First-principles data

According to MACE-MPA-0 (machine-learned potential), Al<sub>2</sub>InGa<sub>3</sub>As<sub>6</sub> [No. 157] (+0.8% biaxial strain in the (0001) plane) has a V/N of 24.9 Å³/atom.

According to PBE, CaCdHg6S8 [P-42m] has a V/N of 27.4 Å³/atom.

According to PBE, HfSn3O8 [Cmmm] (-1.5% biaxial strain in the (001) plane, other dimensions held) has a static dielectric constant of 14.6.

At the LDA level, InGaNAs [No. 160] shows a c<sub>33</sub> of 188.6 GPa, a c<sub>44</sub> of 33.44 GPa, a ν<sub>VRH</sub> of 0.317, a Vickers hardness H<sub>V</sub> from an empirical formula of 6.093 GPa, a longitudinal acoustic velocity (polycrystalline average) of 4.957 km/s and a S-wave velocity of the polycrystalline material of 2.564 km/s.

According to PBEsol, hexagonal close-packed nickel (-1.6% biaxial strain in the (11-20) plane) (remark: without LO-TO splitting) has a highest optical phonon frequency at Γ of 324 cm⁻¹.

At the MACE-MPA-0 (machine-learned potential) level, Ba4GaTaO8 [C2/m] shows a lowest zone-center optical phonon frequency (negative if imaginary) of 70.23 cm⁻¹.

At the HSE06@PBE level, MgCd<sub>2</sub>ZnO<sub>4</sub> [No. 6] (-0.8% biaxial strain in the (100) plane) shows a computed energy gap of 1.98 eV.

According to r²SCAN, hcp aluminum (+0.5% biaxial strain in the (0001) plane) has a lowest zone-center optical phonon frequency (negative if imaginary) of 160.8 cm⁻¹.

At the PBEsol level, Ge5C3 [P-43m] shows a V/N of 14.3 Å³/atom.

According to PBEsol, Sn2Si3Ge5 [I-4m2] has a formation energy from the elements of 0.06 eV/atom.

According to rSCAN, Ba2HgTeO6 [Fm-3m] (remark: doubtful: it includes the strain energy of another functional's geometry) has a formation energy from the elements of -1.95 eV/atom.

According to HSE06, SmSbTe [No. 129] (+2.25% shear strain between [110] and [001]) has a computed energy gap of 0.00 eV.

At the rigid-ion Morse (force field) level, BaSrTi<sub>2</sub>O<sub>6</sub> (BST50) [No. 123] (-1.5% uniaxial strain along [001]) shows a strain energy of 1.382 meV per atom and a σ<sub>uniaxial</sub> (tensile > 0) of -2.390 GPa.

According to PBEsol, Sr<sub>2</sub>TiSnO<sub>6</sub> [No. 123] has a computed smallest valence-to-conduction band gap at the same k-point of 2.266 eV.

According to CHGNet 0.3.0 (machine-learned potential), RhSn [No. 194] (on the lattice of PtSn) (remark: doubtful: it relaxed to a cell whose proportions differ from the given one's by over 8%) has a lowest zone-center optical phonon frequency (negative if imaginary) of 54.82 cm⁻¹.

At the HSE06@PBE level, BiSeCl (bismuth selenochloride) [No. 62] (+1.12% shear strain between [010] and [001]) shows a computed energy gap of 2.34 eV.

According to PBE, rutile GeO2 [P42/mnm] has a computed smallest valence-to-conduction band gap at the same k-point of 1.609 eV. Experiment gives GeO2 (P42/mnm) a band gap of 4.6 eV (rutile, single crystal, spectroscopic ellipsometry).

At the optB88-vdW level, AgCrO<sub>2</sub> (silver chromite) [No. 12] shows a highest spin magnetic moment among all atomic sites of 2.557 μ_B.

At the rigid-ion Morse (force field) level, orthorhombic tridymite (silica) [No. 20] shows a V/N of 15.2 Å³/atom. Measurements on SiO2 (C2221) find a volume of 15.08 Å³/atom (diffraction).

According to MACE-MPA-0 (machine-learned potential), YAlO3 [Imma] (remark: without LO-TO splitting) has a highest optical phonon frequency at Γ of 743 cm⁻¹.

According to GFN1-xTB (tight binding), Al<sub>3</sub>P<sub>2</sub>As [No. 156] (+2.25% biaxial strain in the (10-10) plane, other dimensions held) has a strain energy of 10.30 meV per atom and a mean in-plane stress (negative in compression) of 3.182 GPa.

According to PET-MAD-S 1.6+D3(BJ) (machine-learned potential), B2 rubidium iodide (+2% biaxial strain in the (001) plane, other dimensions held) (remark: without LO-TO splitting) has a highest optical phonon frequency at Γ of 62 cm⁻¹. Measurements on RbI (Fm-3m) find a highest zone-centre phonon of 76 cm⁻¹ (film, far-infrared transmission).

At the MACE-MPA-0 (machine-learned potential) level, Cs<sub>3</sub>PtF<sub>5</sub> [No. 127] shows a V/N of 24.3 Å³/atom.

According to GFN1-xTB (tight binding), HfSi<sub>5</sub>N<sub>8</sub> [No. 6] has a V/N of 12.0 Å³/atom.

At the SevenNet-0 (machine-learned potential) level, TaNbN [No. 129] shows a V/N of 13.4 Å³/atom.

According to r2SCAN+rVV10, InGaO<sub>3</sub> [No. 62] (remark: doubtful) has a m<sub>h</sub>* (harmonic average over directions) of 2.285 m_e.

According to AM05, MgZn<sub>2</sub>O<sub>3</sub> [No. 186] (remark: doubtful: it includes the strain energy of another functional's geometry) has a formation energy from the elements of -1.82 eV/atom.

At the PET-MAD-S 1.6 (machine-learned potential) level, Cd<sub>5</sub>Mg<sub>3</sub>S<sub>7</sub>Se [No. 160] shows a lowest zone-center optical phonon frequency (negative if imaginary) of 21.35 cm⁻¹.

At the PBE level, Nb<sub>2</sub>O<sub>5</sub> (niobium pentoxide) [No. 59] shows a computed energy gap of 2.29 eV. When Nb2O5 (U3O8 type) is measured, the band gap is 3.3 eV.

At the HSE06@PBE level, Li<sub>4</sub>Cl<sub>3</sub>Br [No. 12] (+1.5% biaxial strain in the (001) plane) shows a computed energy gap of 6.73 eV.

At the r²SCAN level, BiCrO<sub>3</sub> (bismuth chromite) [No. 99] (at 6 GPa) shows a highest spin magnetic moment among all atomic sites of 2.734 μ_B. Measurements on BiCrO3 (C2/c) at ambient pressure find an ordered moment of 2.55 μB (for Cr, by neutron diffraction).

At the SCAN level, Al<sub>2</sub>AsSb [No. 156] (remark: doubtful: it includes the strain energy of another functional's geometry) shows a formation energy from the elements of -0.35 eV/atom.